First-principles data

- orthorhombic MgSbAs in I2<sub>1</sub>2<sub>1</sub>2<sub>1</sub>, no. 24: DFT-HSE06 average volume per atom 27.2 A^3/atom
- BeZn3S4 in P-4m2: r2SCAN+D3(BJ) static dielectric constant ε<sub>0</sub> 8.2
- rhombohedral HfGe<sub>2</sub>Si<sub>3</sub>N<sub>8</sub> in R-3m, no. 166: DFT (LDA) average volume per atom 9.5 A^3/atom
- tetragonal ZnAu<sub>2</sub>GeTe<sub>4</sub> in I-42m, no. 121: TASK computed energy gap 0.00 eV
- PtTe in P42/mmc: DFT-PBEsol average volume per atom 26.1 A^3/atom; vs observed: PtTe (P63/mmc): volume = 19.93 Å³/atom (diffraction)
- tetragonal Ti<sub>2</sub>N<sub>2</sub>O in I4/mmm, no. 139: DFT-r2SCAN average volume per atom 14.1 A^3/atom
- orthorhombic cuprous chromite (CuCrO<sub>2</sub>) in Cmcm, no. 63, +1.5% axial strain in the [100] direction: DFT-HSE06 computed energy gap 3.25 eV; vs observed: unstrained CuCrO2 (R-3m): band gap = 3.2 eV
- orthorhombic NiMnO<sub>2</sub> in Cmmm, no. 65, under 4 GPa pressure: DFT (LDA) magnetic moment 1.06 Bohr magnetons per atom
- orthorhombic MgPd<sub>2</sub>Pt<sub>2</sub> in Immm, no. 71: DFT-HSE06 average DOS within approximately ±0.4 eV of the Fermi level 0.570 states/eV per atom
- hexagonal Ga<sub>2</sub>Al<sub>3</sub>CoSc<sub>3</sub> in P-62m, no. 189: HSE12s computed energy gap 0.00 eV
- trigonal MgSr<sub>2</sub>Te<sub>3</sub> in P-3m1, no. 164: DFT-r2SCAN directionally averaged hole effective mass (harmonic mean) 0.370 m₀
- orthorhombic PtFeMn in Imm2, no. 44, constrained to the MnFeNi lattice: optB88-vdW (remark: doubtful: the run may have ended in a false, metastable or unconverged electronic or spin state) average DOS within approximately ±0.2 eV of the Fermi level 1.268 states/eV per atom, mean Fermi speed 3.173 10⁵ m/s, largest local spin magnetic moment μ<sub>spin</sub> 0.000 μB